DFT results

[PET-OMAD-S (machine-learned potential)] YCu3P2 in P-3m1: frequency of the lowest Γ-point optical mode (negative values denote imaginary frequencies) = 98.44 1/cm
[r²SCAN+SOC] FrSr2F5 in I4/mmm: CBM effective mass = 0.48 m₀
[HSE06 hybrid DFT] HfMnAu4 in C2/m, +3% shear strain between [010] and [100]: computed energy gap = 0.0 eV
[r²SCAN50] KGeAs in R3m: computed energy gap = 3.0 eV
[r²SCAN+SOC] Ba4AsP in P4/mmm: ΔE_f = -1.1 eV per atom
[optB88-vdW] SrLiBi in P-6m2: ΔE_f = -0.8 eV per atom
[PBEsol+D3(BJ)] LaCuS2 in P3m1, external pressure of 3 GPa: average volume per atom = 20 Å³ per atom; vs experimental value: LaCuS2 (P21/c) at ambient pressure: volume = 20.70 Å³/atom (diffraction)
[vdW-DF-cx] Ba2Mn2Ni2Sb3As in C2 (remark: doubtful: it includes the strain energy of another functional's geometry): ΔE_mix vs. I-4m2 BaMnNiAs2 and I-4m2 BaMnNiSb2 = 4.751 meV per atom